MgGa2Te4 in Pc, no. 7 | r2SCAN+rVV10 | E_form -0.57 eV/atom
LiBeNbO3 in P3m1 | r2SCAN | E_form -2.66 eV/atom
InZrTe2 in R-3m, no. 166 | r2SCAN+rVV10 | E_form -0.69 eV/atom
Cs2Rb3Li2F7 in I4/mmm, no. 139 | r2SCAN+rVV10 | E_form -2.97 eV/atom
PdSO4 (palladium(II) sulfate) in C2/c, no. 15 | HSE06 | E_form -1.07 eV/atom
stetindite (cerium(IV) silicate) | HSE06 | E_form -3.18 eV/atom [measured: formation enthalpy = -1972 kJ/mol (powder, 298 K, oxide melt solution calorimetry)]
Al(OH)F2·H2O in Cmc2_1, no. 36 | r2SCAN+rVV10 | E_form -2.26 eV/atom
KBeP in P-6m2, no. 187 | LAK | E_form -0.56 eV/atom
Li2PdF6 in Pnnm, no. 58 | r2SCAN+rVV10 | E_form -2.32 eV/atom
Mn3WO6 in R3, no. 146 | r2SCAN+U+rVV10 | E_form -2.14 eV/atom
PbI2 in C2/m | PBE | E_form -0.59 eV/atom [measured: PbI2 (P-3m1): formation enthalpy = -175.48 kJ/mol (298 K)]
CrCoGe in P-62m, no. 189 | PBE | E_form -0.08 eV/atom